{"compound": "wurtzite ZnSe", "space_group": "P63mc", "system": "-1.5% biaxial strain in the (0001) plane", "experimental value": "unstrained ZnSe (P63mc): volume 22.39 Å³/atom (diffraction)", "method": "Stillinger-Weber (force field)", "mean atomic volume [Å³ per atom]": 22.4}